Calculated properties

Compound; Space group; Case; Theory; Remark; Result; experiment
PbSrTe2; #123; -; SG4; -; bulk modulus 40 GPa; -
K2NaYCl6; R-3; -; PBEsol; -; "onset of strong absorption (10 per μm) 5.405 eV; reflectance at 589 nm 7.796 %; refractive index at 589 nm 1.775; extinction coefficient at 589 nm 0.000; refractive index at 193 nm 1.516; extinction coefficient at 193 nm 0.452"; -
S6TiVZr; #156; with the lattice vectors of HfZrVS6; rev-vdW-DF2; -; net magnetic moment 0.11 μB/atom; -
SrPbO3; Imma; -; r2SCAN; -; calculated smallest direct gap 0.644 eV; SrPbO3 (Pnma): band gap = 1.76 eV (optical)
Fe3NiSi4; #146; -; LDA; -; "density of states within about 0.2 eV of the Fermi level 0.669 states/eV per atom; spin polarisation near the Fermi level -34.76 %; largest spin moment on one atom 0.517 μB"; -
Co2Ru3; #139; -2.4% axial strain in the [001] direction; LDA; -; "energy relative to the unstrained cell 6.427 meV/atom; uniaxial stress, positive in tension -6.996 GPa"; -
CaWMnP2; I-4m2; +2% uniaxial strain along [100]; PET-OMat-S (machine-learned potential); -; "energy relative to the unstrained cell 1.004 meV/atom; uniaxial stress, positive in tension 0.840 GPa"; -
C4CuN6; #136; -; PBEsol+DMFT; -; "largest lasting moment of a d shell in the paramagnet 0.720 μB; largest instantaneous moment of a d shell 0.882 μB"; -
Al4As3In2P3; #156; (0001) biaxial strain, ε = +1.5%; revPBE0; -; calculated smallest direct gap 2.581 eV; -
SO2; Aea2; +0.8% uniaxial strain along [100]; HSE06+D3; doubtful: two programs disagree under rev-vdW-DF2; volume 19.1 Å³/atom; unstrained SO2 (Aea2): volume = 18.45 Å³/atom (143 K, diffraction)
C2MgN4Zn; #166; -; LDA; doubtful: it includes the strain energy of another functional's geometry; formation energy -0.50 eV/atom; -
post-perovskite Fe2O3; -; (001) biaxial strain, ε = -0.8%; PBEsol; -; "density of states within about 0.2 eV of the Fermi level 0.821 states/eV per atom; spin polarisation near the Fermi level -88.47 %; largest spin moment on one atom 3.705 μB"; unstrained Fe2O3 (α, corundum, R-3c): ordered moment = 5 μB (for Fe, approximate, neutron diffraction)
SrPbCr2O8; I-4m2; on the lattice of SrCaCr2O8; r2SCAN; -; calculated band gap 2.35 eV; -
GeNi7; #187; -; r2SCAN; doubtful; lowest optical phonon at the zone centre (negative if imaginary) 113.3 cm⁻¹; -
CuF6Sr2; #64; -; PET-OMat-S (machine-learned potential); -; volume 15.5 Å³/atom; volume = 14.88 Å³/atom (diffraction)
MnZr2; #139; -; MACE-MPA-0 (machine-learned potential); -; lowest optical phonon at the zone centre (negative if imaginary) 107.8 cm⁻¹; -
ScNiO3; Pnma; spins alternating (110) planes; r2SCAN; -; "density 5.267 g/cm³; mean distance to the nearest neighbour 1.921 Å"; -
Co2IrPd; P21/m; -; vdW-DF-C09; -; net magnetic moment 0.98 μB/atom; -
FIRb; #139; -; HSE06; -; "elastic constant C33 56.50 GPa; elastic constant C44 1.53 GPa; Poisson's ratio (Hill average) 0.370"; -
IrMoSi; #189; -; MACE-MPA-0 (machine-learned potential); -; formation energy -0.47 eV/atom; -
Al4Co3Cu; #10; +3.6% axial strain in the [001] direction; PBEsol; -; volume 12.2 Å³/atom; -
Ca2HgSn; #225; -; LDA; doubtful: the gap is so narrow that the bands may be crossed or inverted; calculated band gap 0.11 eV; -
4Ha-Se2Ta; -; (0001) biaxial strain, ε = +1.5%; r2SCAN+rVV10; -; density of states within about 0.4 eV of the Fermi level 0.655 states/eV per atom; -
cotunnite-type Cl2Sn; -; -; LDA; -; calculated band gap 2.11 eV; band gap = 3.9 eV
C3LuN6Y; #146; with the lattice vectors of LuScC3N6; HSE06; -; "calculated smallest direct gap 5.223 eV; median energy of the optical transitions 8.754 eV"; -
stannite Cu2GeSe4Zn; #121; +3% [110] uniaxial strain, lateral dimensions fixed; HSE06; -; "calculated smallest direct gap 0.729 eV; energy relative to the unstrained cell 6.694 meV/atom; uniaxial stress, positive in tension 3.228 GPa"; unstrained Cu2GeSe4Zn (I-4): band gap = 1.38 eV (powder, diffuse reflectance)
C8H6N2O2Se4; #2; (100) biaxial strain, ε = +0.8%; rVV10; -; volume 13.1 Å³/atom; -
Cu5Ti; #216; -; PBEsol; -; "density of states within about 0.2 eV of the Fermi level 0.705 states/eV per atom; shear modulus (Hill average) 69.68 GPa; Young's modulus (Hill average) 182.8 GPa; elastic constant C11 238.2 GPa; elastic constant C12 123.1 GPa; elastic constant C44 79.17 GPa"; -
AgAl4Co3; #156; -; r2SCAN+rVV10; -; "density 5.970 g/cm³; mean distance to the nearest neighbour 2.526 Å; lattice constant a 2.740 Å; lattice constant c 16.79 Å; mean distance from the Ag site to its 12 nearest neighbours 2.748 Å"; -
FeGa3Rh2; #123; -; r2SCAN; -; lowest optical phonon at the zone centre (negative if imaginary) 92.67 cm⁻¹; -
C10H12Cl2AgN4O2; #2; 6 GPa; rVV10; -; volume 8.6 Å³/atom; -
Al3Fe2Si; #227; -; PBEsol; -; density of states within about 0.4 eV of the Fermi level 0.597 states/eV per atom; -